We ran rev-vdW-DF2 on HfPtS8Sn2 [P3m1, trigonal] ((0001)-plane biaxial strain: +3.6%) and found that its cell volume per atom is 22.7 Å3/atom.
When AsP3Pd2Sr [Imm2, orthorhombic] ((010)-plane biaxial strain: -1.6%) is calculated with PET-OMat-S (machine-learned potential), the cell volume per atom is 20.3 Å3/atom.
When SnPtO4 [Cmmm] (-0.75% biaxial strain in the (100) plane) is calculated with HSE06, the cell volume per atom is 11.2 Å3/atom.
When Pd4W [R-3m, rhombohedral] is calculated with HSE06, the cell volume per atom is 15.0 Å3/atom.
When C2H8N4O3 [P2_1/c, monoclinic] (under 0.5 GPa) is calculated with r2SCAN+D4, the cell volume per atom is 8.2 Å3/atom. Measurements on C2H8N4O3 (P21/c) at ambient pressure find a volume of 8.65 Å³/atom (293 K, diffraction).
When Ru2Co5Ni [I4/mmm] is calculated with HSE06 (remark: doubtful: the cell isn't fully relaxed), the cell volume per atom is 12.6 Å3/atom.
When MgCd3S4 [I-42m] is calculated with PET-OMat-S (machine-learned potential), the cell volume per atom is 25.3 Å3/atom.
When C6H10N2O4 [Ibam] is calculated with r2SCAN+D3(BJ), the cell volume per atom is 7.8 Å3/atom. Experiment gives C6H10N2O4 (Ibam) a volume of 8.17 Å³/atom (293 K, diffraction).
When Al2AuGeSr [I4mm, tetragonal] (under 1 GPa) is calculated with r2SCAN, the cell volume per atom is 20.6 Å3/atom.
We ran PET-OMat-S (machine-learned potential) on ordered ZnSn0.5Ge0.5As2 [Ama2, orthorhombic] and found that its cell volume per atom is 25.1 Å3/atom.
When Ni2Ta [Cmmm, orthorhombic] is calculated with PBEsol, the cell volume per atom is 12.7 Å3/atom. Experiment gives Ni2Ta (I4/mmm) a volume of 13.23 Å³/atom (diffraction).
When O4V2Zn [I4_1/amd, tetragonal] ((100)-plane biaxial strain: +2%) is calculated with MACE-MPA-0 (machine-learned potential), the cell volume per atom is 11.5 Å3/atom. When unstrained O4V2Zn (Fd-3m) is measured, the volume is 10.62 Å³/atom (diffraction).